Calculated properties

β′-AgZn, +2.25% uniaxial strain along [110], other dimensions held by PBE => density of electronic states g(E) within roughly 0.2 eV on either side of the Fermi level 0.258 states/eV per atom, mean Fermi speed 13.91 10⁵ m/s
4H-germanium in P6$_3$/mmc by PBE => volume 24.0 Å³ per atom; vs experiment: Ge (Fd-3m): volume 22.64 Å³/atom (298 K, diffraction)
rhombohedral MoSTe in R3m by PBE+D2 => directionally averaged hole effective mass (harmonic mean) 0.896 m_e
SrTaNO2 in C2/m by PBEsol => G$_{Hill}$ 111.1 GPa, Young's modulus (Voigt–Reuss–Hill average) 277.5 GPa, VRH Poisson's ratio 0.249, isotropic aggregate V$_P$ 6.444 km/s, polycrystalline transverse sound velocity 3.725 km/s